crystal	space group	system	theory	result
CoSbTe	P2/m	-	r2SCAN+rVV10	volume 20.7 Å3/atom
O3-NaFeO2	-	-	r2SCAN+U	computed electronic band gap 1.93 eV
Cs2UF7(10-1)	P21/c	-	r2SCAN+rVV10	specific surface energy 0.22 J/m2
ZrFeIr	Imma	-	r2SCAN	elastic shear modulus 91 GPa; modulus of elasticity in tension 236 GPa
Mg2Pb2As3P	C2	-	r2SCAN+rVV10	bulk modulus B0 50 GPa
Rb3CuSe2(01-12)	R-3c	-	r2SCAN+rVV10	specific surface energy 0.32 J/m2
ZrSb	P213	-	r2SCAN	crystallographic density Dx 7.74 g/cc; E_compound − E_competing phases 9 meV/atom; cohesive energy per atom 4.91 eV atom⁻¹; total DOS at the Fermi energy 0.44 per eV per atom
Ca3Ga2N4	C2/c	-	the study of doping limits (r2SCAN, against HSE06's band edges)	n-type pinning energy below the CBM 0.76 eV; EF − EV at the p-type doping limit 0.37 eV
CuHgInTe3	C2221	-	r2SCAN+rVV10	ΔHf -0.28 eV atom⁻¹
ZnBeO2	I-42d	-	r2SCAN+U, scaled to measurement	Mn²⁺ luminescence energy from r2SCAN+U 2.18 eV
Cu15CdGa4	P4/mmm	(113) surface	r2SCAN	vacuum work function 4.60 eV
CuPt-ordered GaAlAs2	R3m	temperature: 300, carriers: electrons, doping: 19	r2SCAN	AMSET-calculated n-type mobility at 300 K along the axis with the second-highest mobility 3534 cm²/(V s); fraction of electron scattering due to polar phonons in the pure crystal at 300 K 92 %; inverse electron lifetime due to polar phonons in the impurity-free crystal at 300 K 5.3 per ps; μn from AMSET at 300 K and 10¹⁹ electrons/cm³ 856 cm²/(V s); σ (AMSET, ne = 10¹⁹ cm⁻³, T = 300 K) 1371 S/cm; AMSET power factor at 300 K and optimal electron doping along the most favourable axis 12.7 μW/(cm K²)
Ag3In2	P-3m1	-	r2SCAN	elastic shear modulus 22 GPa; modulus of elasticity in tension 59 GPa
Hf3NiSi3(001)	C2/m	spin polarization neglected	r2SCAN	vacuum work function 3.93 eV
CaAgF3	R3c	-	a hybrid's calculation of manganese's light (HSE06 ΔSCF on r2SCAN+U's structure, scaled to measurement)	Mn²⁺ photoluminescence (PL) energy 2.209 eV
NbFeAl	Cmcm	-	r2SCAN	volume 14.6 Å3/atom
Zr3TiO8	I-42m	interstitial Cu (Cu_i)	r2SCAN, against HSE06's band edges	donor CTL below the CB minimum 0.89 eV; ionisation energy of the defect's deepest level with respect to the closer band edge 2.50 eV
CaMg2P2	P-3m1	-	r2SCAN	elastic shear modulus 46 GPa; modulus of elasticity in tension 110 GPa
YPS	Pnma	-	r2SCAN+rVV10	bulk modulus B0 89 GPa
HfZr2N3	P-3m1	isolated Nb solute atom	r2SCAN	Nb solution energy E_sol -1.30 eV; heat of solution of niobium at its solubility limit 0.17 eV; lattice volume change per dissolved niobium atom -1.6 Å^3
Mg3Al14O24	Cm	-	HSE06	computed electronic band gap 6.47 eV
Cu2MoO4	Fddd	As on Mo's site	the study of a defect (r2SCAN, along one configuration coordinate)	defect emission linewidth (FWHM) at T = 300 K 0.34 eV; Huang–Rhys parameter S of the defect center 5.7
Nb5Sn	P-3m1	(11-20) surface	r2SCAN	specific surface energy 1.99 J/m2
Y2NiGaSn5(113)	Amm2	spin polarization neglected	PBEsol	specific surface energy 0.93 J/m2